{"formula": "InBP₂", "sg": "R3m, no. 160", "case": "(112̄0) surface plane, d_slab = 3.7 Å", "xc": "DFT-PBE", "ionisation energy [eV]": 5.36}
{"formula": "Sr2HfSnO6", "sg": "I4/m", "case": "(100) surface, 5.6 Å film", "xc": "r²SCAN+D3(BJ)", "ionisation energy [eV]": 5.62}
{"formula": "3R-MoSe2", "sg": "R3m", "case": "sheet, 1 layer", "xc": "rVV10", "ionisation energy [eV]": 5.41}
{"formula": "Al₅InN₆", "sg": "P31m, no. 157", "case": "(101̄0) surface plane, d_slab = 9.6 Å", "xc": "DFT-PBE", "ionisation energy [eV]": 6.01}
{"formula": "antimony sulfide", "sg": "Pnma, no. 62", "case": "two-dimensional structure, number of layers: 2", "xc": "PBE+D3(BJ)", "ionisation energy [eV]": 5.34}
{"formula": "In₂GaAlN₄", "sg": "P3m1, no. 156", "case": "(112̄0) surface plane, d_slab = 5.1 Å", "xc": "PBE0@PBE", "ionisation energy [eV]": 6.39}
{"formula": "AlCu2InO4", "sg": "P-3m1", "case": "(11-20) surface, 7.8 Å film", "xc": "DFT-r2SCAN", "ionisation energy [eV]": 4.47}
{"formula": "Si₂CGe", "sg": "Cm, no. 8", "case": "(010) surface plane, d_slab = 3.5 Å", "xc": "DFT-PBEsol", "ionisation energy [eV]": 4.94}
{"formula": "orthorhombic tin monoselenide", "sg": "Pnma, no. 62", "case": "two-dimensional structure, 1-layer-thick film", "xc": "DFT-HSE06", "ionisation energy [eV]": 4.61, "measured": "SnSe (orthorhombic (GeS-type, Pnma)): ionisation energy = 4.92 eV ((100) face, XPS secondary cut-off)"}
{"formula": "Cd2HgTe3", "sg": "I-4m2", "case": "(100) surface, 7.1 Å film", "xc": "DFT-PBE", "ionisation energy [eV]": 5.17}
{"formula": "In₂AsP", "sg": "P3m1, no. 156", "case": "(112̄0) surface plane, d_slab = 8.4 Å", "xc": "BLYP", "ionisation energy [eV]": 4.98}
{"formula": "InAlAsSb", "sg": "R3m", "case": "(11-20) surface, 8.6 Å film", "xc": "revPBE+D3", "ionisation energy [eV]": 4.68}
{"formula": "α-quartz germania", "case": "(0001) surface plane, d_slab = 9.5 Å", "xc": "PBE+D3(BJ)", "ionisation energy [eV]": 8.31}
{"formula": "GaS", "sg": "R-3m", "case": "sheet, 1 layer", "xc": "DFT (LDA)", "ionisation energy [eV]": 6.32, "measured": "GaS (P63/mmc): ionisation energy = 6.5 eV"}
{"formula": "B4 magnesia", "case": "(101̄0) surface plane, d_slab = 14.3 Å", "xc": "LAK", "ionisation energy [eV]": 5.73, "measured": "MgO (Fm-3m): ionisation energy = 6.7 eV (MIES)"}
{"formula": "CaC2-type barium peroxide", "case": "(001) surface plane, d_slab = 6.8 Å", "xc": "HSE06@PBE", "ionisation energy [eV]": 5.71}